hcp Hf (P63/mmc), at 1.5 GPa
functional: PBE
average DOS within approximately ±0.2 eV of the Fermi level: 0.790 states/eV per atom
⟨v_F⟩: 3.644 10⁵ m/s

MgTiH3 (Cmcm)
functional: PBEsol
atomic volume: 8.8 Å^3/atom

Ga2NP (P3m1, no. 156), in the Al2NP lattice
functional: MACE-MPA-0 (machine-learned potential)
lowest zone-center optical phonon frequency (negative if imaginary): 89.14 cm-1

ZrCoBi (F-43m), -0.5% uniaxial strain along [001]
functional: GW (G₀W₀@PBEsol)
calculated bandgap: 1.18 eV

Pt3Al7 (Im-3m, no. 229), (110) plane strained biaxially by -1%
functional: LDA
avg. in-plane stress (+ = tension): -1.966 GPa

GeTiO4 (P-3m1, no. 164), uniaxial strain ∥ [11-20]: +1.5%
functional: PBEsol
strain-induced change in total energy: 1.011 meV atom⁻¹
uniaxial stress (tension positive): 0.994 GPa

GaAl3As3Sb (Cm, no. 8)
functional: LDA
a: 13.49 angstrom
b lattice parameter: 4.071 angstrom
unit-cell edge length c: 7.046 angstrom
density: 4.335 g/cm^3
average nearest-neighbor distance ⟨d_NN⟩: 2.458 angstrom
lattice angle β of the conventional cell: 100.1 °

perovskite cesium cadmium fluoride, +1.2% [001]/[110] shear strain
functional: PBE
total (electronic + ionic) dielectric constant: 10.0

TaWMo2S8 (P3m1, no. 156)
functional: rev-vdW-DF2
atomic volume: 18.2 Å^3/atom

Y2MgZrO6 (P2_1/c, no. 14)
functional: MACE-MPA-0+D3(BJ) (machine-learned potential)
remark: without LO-TO splitting
top zone-centre optical mode: 691 cm-1

magnesium metatitanate (C2/c, no. 15)
functional: SevenNet-0 (machine-learned potential)
bulk elastic modulus: 105 GPa
experimental value: MgTiO3 (R-3): bulk modulus 161 GPa (single crystal, high-pressure single-crystal X-ray diffraction)

rocksalt zirconium mononitride, (001) plane strained biaxially by +0.75%
functional: AM05
atomic volume: 11.9 Å^3/atom
experimental value: unstrained ZrN (Fm-3m): volume 11.99 Å³/atom (diffraction)

Pd4GeSi (P-6, no. 174), (0001) plane strained biaxially by -0.75%
functional: r²SCAN
atomic volume: 14.5 Å^3/atom

Ta2NbSi6 (C222, no. 21)
functional: PW91
average DOS within approximately ±0.2 eV of the Fermi level: 0.369 states/eV per atom

MgZnSi2O6 (R3, no. 146), uniaxial strain ∥ [11-20]: -1.2%
functional: r²SCAN
atomic volume: 8.8 Å^3/atom

BaTbFe3O7 (Cmm2)
functional: PBE+U
a: 11.30 angstrom
b lattice parameter: 11.96 angstrom
unit-cell edge length c: 5.437 angstrom